DFT results

A surface Si atom (bonded to 3 O, and to C of the adsorbate; 1.7 Å below the adsorbate-free surface's top heavy atom) beside reacted GaMe (split into GaHO (with OH from the slab, with no bond to the surface) and CH3 (on Si)) on α-cristobalite SiO2(101) with 4.9 single silanols per nm² (coverage 0.61 per nm²) was studied in r²SCAN ΔSCF on r²SCAN+rVV10 geometries (remark: its lab check passed, but had no case like this; other products may be lower), where its core-level Si 2p3/2 binding energy (from the vacuum level of the adsorbate-free surface, calibrated to one measured line) equals 107.89 eV, its core-level Si 2p3/2 binding-energy shift (relative to the substrate's own line) equals -0.76 eV, its initial-state part of the Si 2p3/2 shift (relative to the substrate's own line) equals -0.62 eV and its final-state (screening) part of the Si 2p3/2 shift (relative to the substrate's own line) equals -0.14 eV.

the gas-phase dissociative ionization e⁻ + WOBr3 → WOBr2 + Br⁺ + 2 e⁻ was studied in CCSD(T)//ωB97X-D3(BJ) (remark: not checked against measurements; some of this molecule's thresholds have a large triples correction; a ground state's spin is unsure), where its thermochemical threshold energy at 0 K equals 14.80 eV.

Within r²SCAN ΔSCF on r²SCAN+rVV10 geometries, an O atom (in ClMoO2; bonded to Mo; one of 2 alike) of the adsorbed product of the step O-H* + MoO2Cl2 → O-MoO2Cl* + HCl on Si(100)-(2×1), with one OH and one H on each dimer, and every OH on the same side of the row (coverage 0.85 per nm²) (remark: not checked against measurements; the product may have lower forms; less sure, as electrons probably drifted into a level that the hole pulls down) is found to have a core-level O 1s binding-energy shift (relative to O bonded to Mo in gaseous MoO2Cl2) of -3.10 eV and a final-state (screening) part of the O 1s shift (relative to O bonded to Mo in gaseous MoO2Cl2) of -2.06 eV.

A surface Mo atom (bonded to H and 10 Mo, and to S of the adsorbate; 0.1 Å above the adsorbate-free surface's top heavy atom) beside reacted PhSH (split into C6H5S (on Mo) and H (on Mo)) on clean Mo(110) (at a coverage of 0.89/nm²) was studied in r²SCAN on r²SCAN+rVV10 geometries (remark: other products may be lower), where its Bader charge of Mo (ground state) equals 0.27 e and its Bader charge of Mo (with the core hole, counting its charge) equals -0.17 e.

Within one-shot HSE06 on r²SCAN+rVV10 orbitals and geometries, a substrate-free TiO<sub>2</sub> film (tetragonal rutile, P42/mnm) with (100) orientation and 2 layers of cations (without adsorbed species) (remark: not checked against measurements; the film left that phase as it relaxed, and what it became depends on the search; the k-mesh can miss a band edge) is found to have an ionisation energy (mean of both faces) of 9.76 eV.

Within DD-RSH-CAM, Ge on Ta's site in ferroelectric LiTaO3 in R3c (remark: this charge state isn't settled) is found to have a distance from the Ge atom to its nearest neighbour, O (charge +3) of 1.72 Å, a displacement of the Ge atom from the lattice site (charge +3) of 0.68 Å, a distance from the Ge atom to its nearest neighbour, O (charge -1) of 1.85 Å, a displacement of the Ge atom from the lattice site (charge -1) of 0.01 Å, a distance from the Ge atom to its nearest neighbour, O (charge -3) of 1.99 Å and a displacement of the Ge atom from the lattice site (charge -3) of 0.21 Å.

Within r²SCAN, hexagonal Mg<sub>3</sub>Ir in No. 194 is found to have a lattice constant a of 4.550 Å and a lattice constant c of 8.208 Å. Experiment gives Mg3Ir (P63/mmc) a = 4.549, c = 8.229 Å (diffraction).

Within RPBE + transition-state theory with r²SCAN vibrations, Al–vacancy pair on the Hf sublattice in tetragonal Al<sub>3</sub>Hf in No. 139 (TiAl3 prototype, Pearson symbol tI8) (remark: the same calculation in r2SCAN missed its lab check on diffusion in compounds; its lowest form is 2 × Hf vacancy plus Al interstitial; an unusually large prefactor, for which the harmonic approximation is untested) is found to have a log10 of the defect's own diffusion coefficient in cm²/s at 300 °C (along c) of -36.7.

Within GGA-PBEsol, Hf-substituted perovskite SrTiO<sub>3</sub> (1 Hf on Ti sites per 4 formula units) (pseudomorphic (110) layer, equibiaxial strain 0%, crystal symmetry P1, pseudocubic axis convention a ≤ b) (remark: the same calculation in PBEsol on the r2SCAN+rVV10 structure missed its lab check; for one orientation of the dopants) is found to have an optical permittivity along a of 5.52, an optical permittivity along b of 5.53 and an optical permittivity along c of 5.48.

the Ruddlesden–Popper (RP) compound Sr<sub>4</sub>Ti<sub>3</sub>O<sub>10</sub> ((001) film at -3% biaxial strain, space group Cmce, the ideal Ruddlesden-Popper cell's axes a ≤ b, single domain at 0 K and fixed strain) was studied in r²SCAN+rVV10 with PBEsol's Born charges and ε∞ (remark: this method missed its lab check; the Ruddlesden-Popper cell can't hold tilts that may lower it), where its mean static permittivity equals 63.2, its static permittivity normal to the film equals 63.1, its static permittivity along a equals 63.2, its static permittivity along b equals 63.2 and its static permittivity along c equals 63.1.

the dissociation step *CCCC → *CCC + *C on the (111) facet of NiSi terminated by both Ni and Si was studied in harmonic transition-state theory on r²SCAN+rVV10//rev-vdW-DF2 (remark: the same calculation in rev-vdW-DF2 missed its lab check on barriers; the surface itself rearranges; the saddle has no imaginary mode on a rigid slab; the barrier may be too low, as DFT didn't follow the whole path; the barrier may be far too high, as the path may not begin at the reactant's lowest pose), where its log10 of the backward rate constant in s⁻¹ (300 °C, per site at unit coverages) equals -3.9.

Within ωB97X-D3(BJ), the reactant complex of the gas-phase reaction Hf(N(CH3)2)3Cp + cyclo[OSiH2OSiH2] → Hf(OSiH2OSiH2N(CH3)2)(N(CH3)2)2Cp (singlet; second reactant: a molecular model of a siloxane ring of two Si; surface modeled: silica) is found to have an entropy at 298 K and 1 bar relative to the separated reactants of -212.7 J/(mol K), a Hf-Si distance (additional bond between the two reactants) of 3.06 Å, a Hf-Si Mayer bond order (additional bond between the two reactants) of 0.17, a Hf-H distance (additional bond between the two reactants) of 2.03 Å, a Hf-H Mayer bond order (additional bond between the two reactants) of 0.37 and a total Hirshfeld charge on the first reactant's atoms of 0.28 e.